DFT results

crystal, symmetry, method, volume [Å³ per atom], lab value
L10 manganese aluminum, -, r2SCAN, 14, -
KMg2HTe2, P4/mmm, r²SCAN+rVV10, 25, -
BaSr2Ge4Se, I4/mcm, r²SCAN+rVV10, 28, -
β-strontium cyanamide, "R-3m, rhombohedral", r²SCAN+rVV10, 17, "volume 17.12 Å³/atom (293 K, diffraction)"
Zn4CuNdSr3Na2Si5, "R3m, rhombohedral", r²SCAN+rVV10, 22, -
BiAlS3, Pm, r²SCAN+rVV10, 24, -
gallium germanium telluride, "R-3m, rhombohedral", r²SCAN+rVV10, 28, -
Pt3NiMo4, "Pmmn, orthorhombic", r2SCAN, 15, -
Sc4Ta2C5, C2/m, r2SCAN, 13, -
CoMn4Sb2, "I4/mcm, tetragonal", r2SCAN, 18, -
Mo2WNb2O14, "C2/m, monoclinic", r²SCAN+rVV10, 14, -
W3AuMgN5, "R3m, rhombohedral", r2SCAN, 11, -